Calculated properties

CrRhNi2 (F222), +2.4% biaxial strain in the (001) plane, other dimensions held | LAK | N(E) within ~0.4 eV of EF: 0.987 states/eV per atom | spin polarization near EF: -29.68 % | maximum local spin moment: 3.187 μB
trigonal BaLuP2O8 (No. 164) | hybrid DFT (HSE06) | N(E) within ~0.4 eV of EF: 0.638 states/eV per atom
ordered ReO3-type FeZrF6 | DFT (r2SCAN) | N(E) within ~0.4 eV of EF: 0.504 states/eV per atom | spin polarization near EF: -100 % | maximum local spin moment: 3.774 μB
Cu2HgPbS3Se (Cc) | DFT-PBEsol | N(E) within ~0.4 eV of EF: 0.399 states/eV per atom | energy difference ΔE with respect to the Cm ordered configuration: 1.356 meV per atom
orthorhombic GeNiSi (No. 62), lattice fixed to that of GeRuSi | DFT (r2SCAN) | N(E) within ~0.4 eV of EF: 0.392 states/eV per atom
Ag3Au3In2 (C2), +3% biaxial strain in the (001) plane | SOGGA | N(E) within ~0.4 eV of EF: 0.312 states/eV per atom
orthorhombic MgY2Ag (No. 46) | DFT (r2SCAN) | N(E) within ~0.4 eV of EF: 0.872 states/eV per atom | energy difference ΔE with respect to the P4mm ordered configuration: 12.94 meV per atom
trigonal CoAg3Au3In5 (No. 156) | HSEsol (remark: doubtful: the run may have ended in a false, metastable or unconverged electronic or spin state) | N(E) within ~0.4 eV of EF: 0.369 states/eV per atom | spin polarization near EF: -15.56 % | maximum local spin moment: 2.623 μB
Mo2RhNi8 (C2/m) | DFT (r2SCAN) | N(E) within ~0.4 eV of EF: 1.013 states/eV per atom
tetragonal Fe5Si7 (No. 107) | DFT (r2SCAN) | N(E) within ~0.4 eV of EF: 0.523 states/eV per atom | spin polarization near EF: -57.84 % | maximum local spin moment: 1.426 μB
VPt2S2Se4 (P-3m1), no spin | LDA (VWN) | N(E) within ~0.4 eV of EF: 0.613 states/eV per atom
tetragonal Ru2Ir9Co (No. 123), (001) in-plane biaxial strain of +1.2% | DFT-PBEsol | N(E) within ~0.4 eV of EF: 1.028 states/eV per atom | spin polarization near EF: -0.36 % | energy relative to the unstrained structure: 7.644 meV per atom | direction-averaged in-plane stress σip (positive for tension): 7.532 GPa
CoPt3 (Pm-3m), spins parallel | DFT (LDA) | N(E) within ~0.4 eV of EF: 1.363 states/eV per atom | spin polarization near EF: -38.29 % | maximum local spin moment: 1.759 μB [lab value: CoPt3 (Pm-3m): ordered moment = 1.64 μB (for Co, polarized neutron diffraction)]
Pt4CoCuAl6 (I4/mmm), -1% biaxial strain in the (001) plane | DFT-PBEsol | N(E) within ~0.4 eV of EF: 0.358 states/eV per atom | energy relative to the unstrained structure: 1.108 meV per atom | direction-averaged in-plane stress σip (positive for tension): -1.264 GPa
tetragonal TaNbFe4Pt2 (No. 123), FM state | DFT-PBEsol | N(E) within ~0.4 eV of EF: 0.886 states/eV per atom | spin polarization near EF: -51.36 % | maximum local spin moment: 1.696 μB
monoclinic Fe3In4 (No. 12), under 12 GPa | DFT (r2SCAN) | N(E) within ~0.4 eV of EF: 0.567 states/eV per atom | maximum local spin moment: 2.377 μB
cubic LiScPdGe (No. 215), biaxially strained by -1.5% in the (111) plane, cell otherwise fixed | EV93 | N(E) within ~0.4 eV of EF: 0.458 states/eV per atom
tetragonal Ti5Al11 (No. 99) | DFT-PBEsol | N(E) within ~0.4 eV of EF: 0.476 states/eV per atom
Ba2Ca2Ag4BiSb3 (Cm) | DFT-PBEsol | N(E) within ~0.4 eV of EF: 0.113 states/eV per atom
triclinic Fe4Co6Pd5Pt (No. 2) | vdW-DF2 (remark: doubtful: the cells may differ in a second way, such as a distortion that only some of them made, so their differences needn't come from the stated change) | N(E) within ~0.4 eV of EF: 1.025 states/eV per atom | spin polarization near EF: -68.82 % | maximum local spin moment: 2.789 μB
Ni3P-type Ta3Ge, lattice fixed to that of Ta3Si | AM05 | N(E) within ~0.4 eV of EF: 0.650 states/eV per atom
tetragonal Sc3IrZn2 (No. 139), (001) in-plane biaxial strain of +2% | vdW-DF-cx | N(E) within ~0.4 eV of EF: 0.614 states/eV per atom
HfTa2VO8 (C222), at 9 GPa | MS2 | N(E) within ~0.4 eV of EF: 0.210 states/eV per atom | spin polarization near EF: 74.88 % | maximum local spin moment: 2.292 μB
Cr3NbTi2N6 (P3m1) | DFT (LDA) | N(E) within ~0.4 eV of EF: 0.602 states/eV per atom | spin polarization near EF: 28.21 % | maximum local spin moment: 1.848 μB
Ti2VTe4 (P-1), +1.6% biaxial strain in the (001) plane | DFT (r2SCAN) | N(E) within ~0.4 eV of EF: 0.427 states/eV per atom | spin polarization near EF: 76.39 % | maximum local spin moment: 2.533 μB
trigonal MgMoN2 (No. 156), P3m1 atomic arrangement with 25% mixed pairs | DFT-PBEsol | N(E) within ~0.4 eV of EF: 0.295 states/eV per atom | energy difference ΔE with respect to the P63/mmc ordered configuration: 389.0 meV per atom
tetragonal Ti2VIr2CoAl2 (No. 82) | BEEF-vdW | N(E) within ~0.4 eV of EF: 0.570 states/eV per atom | spin polarization near EF: -27.81 % | maximum local spin moment: 1.731 μB
orthorhombic CrAl2 (No. 62), NSP calculation | LAK | N(E) within ~0.4 eV of EF: 0.529 states/eV per atom
trigonal LuScS2 (No. 164) | DFT-PBEsol | N(E) within ~0.4 eV of EF: 0.351 states/eV per atom
tetragonal Ti2TaNb5 (No. 131), lattice fixed to that of Ti2TaMo5 | DFT (r2SCAN) | N(E) within ~0.4 eV of EF: 1.354 states/eV per atom
tetragonal LaCu2O4 (No. 88) | HISS | N(E) within ~0.4 eV of EF: 0.112 states/eV per atom | spin polarization near EF: 100 % | maximum local spin moment: 0.530 μB
HfGa2-type TiAl2, under 10 GPa | LAK | N(E) within ~0.4 eV of EF: 0.367 states/eV per atom